formula, space group, system, method, remark, result, lab value
LiCa2AgBr6, R3, +4.5% uniaxial strain along [1-100], sX-LDA, -, calculated band gap 4.3 eV, -
monoclinic Sr3AgPd2Zn3Ga3, "Cm, monoclinic", -, HSE06, -, calculated band gap 0.0 eV, -
tetragonal NiCu2Zn, "P4/mmm, tetragonal", -, r2SCAN, -, ρλ perpendicular to the c-axis 9.510 10⁻¹⁶ Ω m²; ρλ along the c-axis 18.77 10⁻¹⁶ Ω m², -
cubic Sm2Rh6BC, "Fm-3m, cubic", -, HSE06, doubtful: it includes the strain energy of another functional's geometry, ΔE_mix vs. Pm-3m SmRh3C and Pm-3m SmRh3B -7.524 meV/atom, -
trigonal CsK2I3, "P-3m1, trigonal", -, DD-RSH-CAM, -, calculated minimum direct energy gap 6.411 eV, -
B3AlSb4, Pm, -, r2SCAN, without LO-TO splitting, maximum zone-center phonon frequency (no LO-TO splitting) 586 cm^-1, -
trigonal Sn3SeS5, "P3m1, trigonal", (0001)-plane biaxial strain: +0.75%, rVV10, -, calculated band gap 0.7 eV, -
trigonal CsKSeF6, "P312, trigonal", -, PBEsol+D3(BJ), -, E_form -2.3 eV per atom, -
hexagonal NaCuSe, "P-6m2, hexagonal", -, PBEsol, -, V/N 20 Å³/atom, NaCuSe (P4/nmm): volume 19.11 Å³/atom (diffraction)
rhombohedral Sb4S3SeTe2, "R3m, rhombohedral", -, rVV10, -, V/N 28 Å³/atom, -
hexagonal Pd2Cu, "P6_3/mmc, hexagonal", -, r2SCAN, -, ρ 11.00 g/cm³; mean nearest-neighbor separation 2.615 Å; cell length a 2.719 Å; unit-cell parameter c 13.03 Å; average distance from the Pd site to its 12 nearest neighbors 2.717 Å, -
tetragonal LaZrSi, "P4/nmm, tetragonal", -, rev-vdW-DF2, -, calculated band gap 0.0 eV, -
rhombohedral GeSb2Se2Te2, "R-3m, rhombohedral", (10-10)-plane biaxial strain: -1%, PBEsol, -, V/N 26 Å³/atom, -
cassiterite (SnO2), -, "(100) plane strained biaxially by +1.5%, remaining dimensions unchanged", rigid-ion Morse (force field), -, E(ε) − E(0) 8.021 meV/atom; mean in-plane stress σ∥ (positive = tensile) 6.906 GPa, -
cubic BaSi2, -, (001)-plane biaxial strain: -1.2%, PET-OMat-S (machine-learned potential), -, V/N 26 Å³/atom, unstrained BaSi2 (P-3m1): volume 25.20 Å³/atom (diffraction)
tetragonal Mg3TiAg4, "P4/mmm, tetragonal", -, MACE-MPA-0 (machine-learned potential), -, E_form -0.1 eV per atom, -